{"formula": "CrIr5 intermetallic", "sg": "#65", "case": "(010) slab, slab thickness = 11.4 Å", "xc": "DFT-PBEsol", "calculated band gap [eV]": 0.0}
{"formula": "MnPd6Bi intermetallic", "sg": "#123", "xc": "DFT-r2SCAN", "lattice constant a [Å]": 4.011, "lattice constant c [Å]": 7.977}
{"formula": "zirconium cobalt silicide (ZrCoSi)", "sg": "#62", "xc": "rev-vdW-DF2", "density of states within about 0.4 eV of the Fermi level [states/eV per atom]": 0.709}
{"formula": "Pt4Ag intermetallic", "case": "(101) surface slab, ~10 Å slab cut parallel to {531} of the cubic parent structure, with Pd occupying the outermost Pt sites", "xc": "DFT-HSE06", "density of states within about 0.2 eV of the Fermi level [states/eV per atom]": 0.781}
{"formula": "W4SeS7", "sg": "Cm", "xc": "OFR2", "calculated band gap [eV]": 1.1}
{"formula": "LaIr2Ga2 intermetallic", "sg": "#129", "case": "neutral V_Ir (4-fold site), 30-atom supercell, elemental reference states", "xc": "optPBE-vdW", "remark": "doubtful: it includes the strain energy of another functional's geometry", "formation energy [eV]": 1.2}
{"formula": "barium magnesium sulfide (BaMgS2)", "sg": "#59", "xc": "WC", "hole mass (harmonic mean over directions) [m_e]": 0.554}
{"formula": "magnesium tantalum nitride (MgTaN2)", "sg": "#141", "case": "(101) slab, slab thickness = 11.5 Å", "xc": "rev-vdW-DF2", "density of states within about 0.2 eV of the Fermi level [states/eV per atom]": 0.272}
{"formula": "Ag2Al2Cd3HgS8", "sg": "#6", "xc": "DFT (LDA)", "remark": "doubtful: it includes the strain energy of another functional's geometry", "formation energy [eV per atom]": -0.7}
{"formula": "SrNi2Ga2 intermetallic", "sg": "#67", "case": "Co_Ni (5-fold site), substituted fraction x = 1/12", "xc": "PET-OMat-S (machine-learned potential)", "substitution energy [eV]": 0.6}
{"formula": "Gd2S3", "sg": "Pnma", "case": "(001) surface, 22.6 Å film", "xc": "DFT-r2SCAN", "remark": "doubtful: it includes the strain energy of another functional's geometry", "surface energy [J/m²]": 1.2}
{"formula": "calcium ruthenium oxide (CaRuO4)", "sg": "#80", "case": "neutral O_i, 24-atom supercell, elemental reference states", "xc": "r2SCAN+rVV10", "remark": "doubtful: it includes the strain energy of another functional's geometry", "formation energy [eV]": 0.7}
{"formula": "titanium vanadium oxide (TiVO4)", "sg": "#11", "case": "(001) slab, slab thickness = 17.9 Å", "xc": "DFT-PBEsol", "remark": "doubtful: the gap is so narrow that the bands may be crossed or inverted", "calculated band gap [eV]": 0.1}
{"formula": "VMo intermetallic", "sg": "#227", "case": "(110) slab, slab thickness = 17.2 Å", "xc": "DFT-r2SCAN", "surface energy [J/m²]": 2.9}
{"formula": "C2N3Nb4W", "sg": "#156", "xc": "rev-vdW-DF2", "remark": "doubtful: it includes the strain energy of another functional's geometry", "formation energy [eV per atom]": -0.8}
{"formula": "Pd3CuGa2 intermetallic", "sg": "#123", "case": "(110) slab, slab thickness = 4.4 Å", "xc": "DFT-HSE06", "calculated band gap [eV]": 0.0}
{"formula": "molybdenum diarsenide (MoAs2)", "sg": "#4", "xc": "PET-OMat-S (machine-learned potential)", "volume [Å³ per atom]": 17, "experiment": "MoAs2 (C2): volume 16.77 Å³/atom (diffraction)"}
{"formula": "zinc lead fluoride (ZnPbF6)", "sg": "#148", "xc": "DFT-HSE06", "remark": "doubtful", "calculated widest gap near the Fermi level [eV]": 4.013}
{"formula": "Mg3LaRh8 intermetallic", "sg": "#8", "case": "neutral Mg_Rh (site 2 of 4), 36 atoms/cell", "xc": "DFT-PBEsol", "density of states within about 0.4 eV of the Fermi level [states/eV per atom]": 0.845}
{"formula": "HfIrSn", "sg": "F-43m", "case": "(110) surface, 4.5 Å film", "xc": "optB88-vdW", "remark": "doubtful: it includes the strain energy of another functional's geometry", "surface energy [J/m²]": 1.7}
{"formula": "rubidium thallium sulfide (RbTlS)", "sg": "#12", "case": "neutral V_Tl, 36 atoms/cell", "xc": "DD-r2SCANH", "calculated widest gap near the Fermi level [eV]": 1.952, "net spin moment of the cell [μB]": 1, "largest spin moment on one atom [μB]": 0.095}
{"formula": "calcium hafnium zirconium antimonide (Ca2HfZrSb4)", "sg": "#10", "case": "As_Sb (next to 3 Ca, 1 Hf and 2 Zr), substituted fraction x = 1/16", "xc": "DFT-PBEsol", "density of states within about 0.4 eV of the Fermi level [states/eV per atom]": 0.278}
{"formula": "Hf3S4Te2", "sg": "#12", "case": "atomically thin sheet, number of layers: 1", "xc": "rev-vdW-DF2", "ionization energy [eV]": 5.1}
{"formula": "sodium platinum telluride (Na2PtTe2)", "sg": "#36", "xc": "DFT-PBEsol", "lowest optical phonon at the zone centre (negative if imaginary) [cm⁻¹]": 16.40}
{"formula": "hafnium vanadium phosphide (HfV2P)", "sg": "#63", "case": "neutral B_i, 24-atom supercell, elemental reference states", "xc": "DFT-r2SCAN", "formation energy [eV]": -0.2}
{"formula": "Sc4CoCu3 intermetallic", "sg": "#123", "xc": "DFT-HSE06", "remark": "doubtful: it includes the strain energy of another functional's geometry", "formation energy [eV per atom]": -0.3}
{"formula": "CsMgBi intermetallic", "sg": "#129", "case": "(100) slab, slab thickness = 7.5 Å", "xc": "DFT-r2SCAN", "calculated smallest direct gap [eV]": 0.819}
{"formula": "CuSSb", "sg": "#62", "case": "Nb_Sb, substituted fraction x = 1/8", "xc": "AM05", "remark": "doubtful: it includes the strain energy of another functional's geometry", "substitution energy [eV]": 1.4}
{"formula": "Ti2TaMo6 intermetallic", "sg": "#12", "case": "(001) slab, slab thickness = 8.2 Å", "xc": "MACE-MPA-0 (machine-learned potential)", "surface energy [J/m²]": 3.0}
{"formula": "In4BiSb3S8", "sg": "R-3m", "xc": "MACE-MPA-0 (machine-learned potential)", "bulk modulus [GPa]": 60}
{"formula": "BrCs4FH2", "sg": "#47", "xc": "DFT-PBEsol", "volume [Å³ per atom]": 35}
{"formula": "indium aluminum antimonide (In6AlSb7)", "sg": "#8", "case": "Pb_In (site 4 of 6), substituted fraction x = 1/18", "xc": "DFT-PBEsol", "remark": "doubtful", "net spin moment of the cell [μB]": 0.347, "largest spin moment on one atom [μB]": 0.030}